| Compound | Symmetry | Case | experiment | Method | Remark | Result |
|---|---|---|---|---|---|---|
| V₂Ru₅Ir | #38 | neutral ruthenium on the vanadium site (Ru_V) (site 2 of 2), 32-atom supercell | - | r²SCAN+SOC | - | density of states within about 0.4 eV of the Fermi level 1.032 states/eV per atom |
| Pd6Ge2S | P-62m | (10-10) surface, 12.0 Å film | - | DFT (r2SCAN) | - | calculated band gap 0.00 eV |
| RuCu₅ | #12 | - | - | r²SCAN+D3(BJ) | - | density of states within about 0.4 eV of the Fermi level 0.485 states/eV per atom |
| RbKZrCl₆ | #82 | - | - | hybrid DFT (HSE06) | doubtful | electron effective mass 2.53 m_e |
| Mg₂YSnN | #123 | neutral tin on the magnesium site (Sn_Mg), 30-atom simulation cell, with respect to the elemental phases | - | hybrid DFT (HSE06) | doubtful: it includes the strain energy of another functional's geometry | formation energy 2.44 eV |
| C2N2H5Cl | Cmc21 | sheet, 2 layers | - | HISS | - | calculated band gap 6.45 eV |
| HfSn₄Se₁₀ | #164 | - | - | DFT (LDA) | - | formation energy -0.53 eV/atom |
| SiBiTe₃ | #148 | - | band gap 0.25 eV (infrared absorption edge) | HSE06+D3 | - | calculated band gap 1.34 eV |